[r2SCAN+rVV10] TlGaTe2 in I4/mcm: cell volume per atom = 30.6 Å3/atom [observed: volume 30.48 Å³/atom (diffraction)]
[r2SCAN meta-GGA] Na3La2(BO3)3 in Amm2: cell volume per atom = 12.5 Å3/atom
[r2SCAN meta-GGA] cubic SrF2 in Fm-3m: cell volume per atom = 16.2 Å3/atom [observed: volume 15.54 Å³/atom (diffraction)]
[r2SCAN+rVV10] AsS2 in C2: cell volume per atom = 23.5 Å3/atom
[r2SCAN+rVV10] BaLa2Se4 in I-42d: cell volume per atom = 28.3 Å3/atom
[r2SCAN+rVV10] WMo2S6 in P3m1: cell volume per atom = 18.6 Å3/atom
[r2SCAN meta-GGA] ZnGa2SeS3 in P1: cell volume per atom = 21.8 Å3/atom
[r2SCAN meta-GGA] GdBiO3 in R-3: cell volume per atom = 15.9 Å3/atom